Crystal; Symmetry; Case; Theory; Remark; Result; experiment
MgZn2O3; I-4m2; +1% biaxial strain in the (001) plane; PBEsol+U; -; "E_strain 0.678 meV/atom; ⟨σ∥⟩ (tension positive) 1.010 GPa"; -
ordered SrMgZnSi1.5Ge0.5; C2; in the unit cell of Sr2Mg2Au2Si3Ge; rev-vdW-DF2; -; N(E) within ~0.2 eV of EF 0.303 states/eV per atom; -
BeZnS2; P-4m2; -3% biaxial strain in the (001) plane; PBE0; -; calculated band gap 4.54 eV; -
YInS2; R-3m; -; PBEsol; -; E_f -1.43 eV per atom; -
Zr4NiCu; I422; -; r²SCAN; -; N(E) within ~0.2 eV of EF 1.007 states/eV per atom; -
ordered Mg2NBr0.5I0.5; R-3m; -; HSE06; -; electron effective mass 0.20 m0; -
Na2SrS2; P-3m1; -; DD-r²SCANH; -; calculated min. direct gap 4.976 eV; -
Ca3NbO4; P2/c; in the unit cell of Ca3VO4; PBEsol; -; N(E) within ~0.4 eV of EF 0.195 states/eV per atom; -
ScIrCu6; Fm-3m; -; PET-MAD-S 1.6 (machine-learned potential); -; E_f -0.08 eV per atom; -
TaPt2; Cmcm; uniaxial [100] strain of -1.5%; HSE06; -; average volume per atom 15.9 Å³ per atom; unstrained TaPt2 (Cmcm): volume 15.90 Å³/atom (diffraction)
Li2CuRh3S6; R-3; -; rMS-RPBEl; -; calculated band gap 0.77 eV; -
Mn2PtGe; P4/mmm; uniaxial [100] strain of -3.6%; PBEsol; -; total magnetic moment per atom 1.22 μB per atom; -
rhombohedral Al4C3; R-3m; sheared by +1.8% between the [0001] and [11-20] axes; r²SCAN; without LO-TO splitting; maximum zone-center phonon frequency (no LO-TO splitting) 883 1/cm; unstrained Al4C3 (R-3m): highest zone-centre phonon 864.4 cm⁻¹ (powder, Raman)
GaTeCl; P21/m; -; r²SCAN+D3(BJ)-ATM+SOC; -; calculated min. direct gap 1.481 eV; -
TiAlMoNi; Cmm2; -; LDA; -; calculated band gap 0.00 eV; -
H4CrO2Br2; C2/m; -; PBEsol; -; mean bond length between the Cr site and its 2 nearest neighbours 1.992 angstrom; -
CaAu2AgZn2; P-3m1; under biaxial strain of -2% in the (0001) plane; r²SCAN+SOC; -; average volume per atom 18.8 Å³ per atom; -
ordered Mg0.5Zn0.5O; P-4m2; 3 GPa; QSGW; -; calculated min. direct gap 5.652 eV; Mg0.5Zn0.5O (alloy, P63mc): band gap 4.5 eV (film)
CsTl2InBr4; P2/m; -; PET-MAD-S 1.6 (machine-learned potential); -; "arithmetic mean of the Voigt and Reuss shear moduli 5.97 GPa; E_Hill 16.01 GPa; νH 0.342; polycrystalline P-wave velocity 2.203 km/s; vt (polycrystal) 1.081 km/s; θD^el 105.9 K"; -
AuNi2In; I-4m2; -; optB88-vdW; -; E_f -0.04 eV per atom; -
Ti3Ru; Immm; -; PET-OMat-S (machine-learned potential); -; average volume per atom 15.8 Å³ per atom; -
Si3GeSn2; P3m1; -; PBEsol; -; "C33 137.0 GPa; C44 36.90 GPa; νH 0.242; Vickers hardness predicted by an empirical model 6.179 GPa; polycrystalline P-wave velocity 5.250 km/s; vt (polycrystal) 3.064 km/s"; -
Nb2Fe; P-3m1; -; r²SCAN; doubtful: a missing or small moment may come from starting with too little spin, or none; "density 8.758 g/cc; mean distance to the closest neighbouring atom 2.647 angstrom; lattice parameter a 4.418 angstrom; c 5.421 angstrom; mean bond length between the Fe site and its 8 nearest neighbours 2.701 angstrom"; -
HfRh2Zn; Fm-3m; on the lattice of HfAu2Zn; r²SCAN; -; "mean distance to the closest neighbouring atom 2.831 angstrom; mean bond length between the Rh site and its 8 nearest neighbours 2.831 angstrom"; -
Pb2SnS2Te; P-3m1; 2 GPa; PBEsol; -; minimum optical phonon frequency ω_min at the Γ point (imaginary modes negative) 45.74 1/cm; -
BaPt3Ga2; P6/mmm; -; r²SCAN; doubtful; N(E) within ~0.2 eV of EF 0.260 states/eV per atom; -
MgNbGa2; P4/mmm; -; PBEsol; -; "C13 87.98 GPa; C33 178.5 GPa; C44 74.89 GPa; orientationally averaged unscreened plasma frequency 5.722 eV; basal-plane Drude plasma energy ħω_p 5.534 eV; ħω_p,c 6.080 eV"; -
SrMg5Te6; C2/m; -; r²SCAN; -; E_f -1.13 eV per atom; -
K2AcLaSe4; P2/m; -; SCAN+rVV10; -; average volume per atom 32.8 Å³ per atom; -
CdZn4Se5; I-4m2; on the lattice of MgZn4Se5; r²SCAN; -; minimum optical phonon frequency ω_min at the Γ point (imaginary modes negative) 40.11 1/cm; -
HfPtGe; P63mc; -; PET-MAD-S 1.6 (machine-learned potential); -; "arithmetic mean of the Voigt and Reuss shear moduli 53.51 GPa; E_Hill 143.8 GPa; ΔE relative to F-43m 80.41 meV/atom; νH 0.344; polycrystalline P-wave velocity 4.008 km/s; vt (polycrystal) 1.956 km/s"; -
ordered Ga0.5Al0.5P0.75Sb0.25; P3m1; -; r²SCAN+SOC; -; E_f -0.48 eV per atom; -